Compound, Symmetry, System, Functional, Remark, Maximum zone-center phonon frequency (no LO-TO splitting) [cm^-1], measured
α-rhombohedral B, -, -, GGA-PBEsol, without LO-TO splitting, 1180, -
Ti3Pt3SnSi2, Imm2, -, r²SCAN, without LO-TO splitting, 350, -
KSeO2Br, P2_1/m, -, HSE, without LO-TO splitting, 936, -
Hf2Si, I4/mcm, -, GGA-PBEsol, without LO-TO splitting, 354, -
Cu2HgSnSTe3, Cm, -, PET-OMat-S (machine-learned potential), without LO-TO splitting, 274, -
SnVAsO6, P312, -, PET-OMat-S (machine-learned potential), not the ground state; without LO-TO splitting, 632, -
AsP5, Cm, -, PET-MAD-S 1.6+D3(BJ) (machine-learned potential), without LO-TO splitting, 435, -
ordered CaS0.5Se0.5, R-3m, under biaxial strain of +1.5% in the (0001) plane, GGA-PBEsol, without LO-TO splitting, 259, -
NbMoN, P4/nmm, -, MACE-MPA-0 (machine-learned potential), without LO-TO splitting, 455, -
MgZnSSe, R3m, at p = 0.5 GPa, r²SCAN, without LO-TO splitting, 391, -
PdS2Cl6, P-1, -, HSE06+D3, without LO-TO splitting, 524, -
TiWS3Se, P3m1, -, GFN1-xTB (tight binding), doubtful: it relaxed to a cell whose proportions differ from the given one's by over 8%; without LO-TO splitting, 408, -
Ag2Pd3Zn, P4/mmm, -, r²SCAN, without LO-TO splitting, 216, -
PdTl2Br6, Fm-3m, -, SevenNet-l3i5 (machine-learned potential), without LO-TO splitting, 226, -
InBiO4, Cmmm, under biaxial strain of -1.5% in the (001) plane, SevenNet-l3i5 (machine-learned potential), without LO-TO splitting, 620, -
HfPt2Ga, P63/mmc, -0.75% biaxial strain in the (11-20) plane, r²SCAN, without LO-TO splitting, 230, -
Sc2ZrPdPt2, C2/c, "+2% biaxial strain in the (001) plane, other dimensions held", r²SCAN, without LO-TO splitting, 219, -
CdAs2, I4_122, -, r²SCAN, without LO-TO splitting, 255, -
In3BN2P2, P-4m2, under biaxial strain of +1.5% in the (001) plane, GGA-PBEsol, without LO-TO splitting, 625, -
InGa2Al2As5, I-4m2, -1.5% uniaxial strain parallel to [110], GFN1-xTB (tight binding), without LO-TO splitting, 344, -
α-CuInSe2, -, -, GGA-PBEsol, without LO-TO splitting, 211, highest zone-centre phonon 212 cm⁻¹ (unpolarised far-infrared reflectivity)
Ta2CrMn2Fe, C2/m, -, MACE-MPA-0 (machine-learned potential), without LO-TO splitting, 340, -
BaAgSeF, P4/nmm, +2% uniaxial strain parallel to [100], HSE, without LO-TO splitting, 258, -
TiVN, P3m1, -, GGA-PBEsol, without LO-TO splitting, 612, -
AsSb3Se2Te4, R3m, -, rVV10, without LO-TO splitting, 181, -
Ga3AlBi3As, Pm, -, GGA-PBEsol, without LO-TO splitting, 311, -
Rb3Cd2Cl7, I4/mmm, -, r²SCAN, without LO-TO splitting, 248, -
CsScS2, P63/mmc, "-4.5% uniaxial strain along [1-100], other dimensions held", GGA-PBEsol, without LO-TO splitting, 377, -
NbMo2Pt, P4_2/mmc, -, MACE-MPA-0 (machine-learned potential), without LO-TO splitting, 181, -
NbV2Zn3, C2/m, -, GGA-PBEsol, without LO-TO splitting, 269, -
BaIrSiO6, P312, "uniaxial [11-20] strain of +2%, laterally clamped", SevenNet-l3i5 (machine-learned potential), without LO-TO splitting, 689, -
MoAl5, P-62m, -, GGA-PBEsol, without LO-TO splitting, 356, -